{"compound": "RuB2 (ruthenium diboride)", "space_group": "Fddd, no. 70", "method": "GGA-PBE", "calculated band gap Eg [eV]": 0.00, "experiment": "RuB2 (Pmmn): band gap = 0 eV (a metal, no gap)"}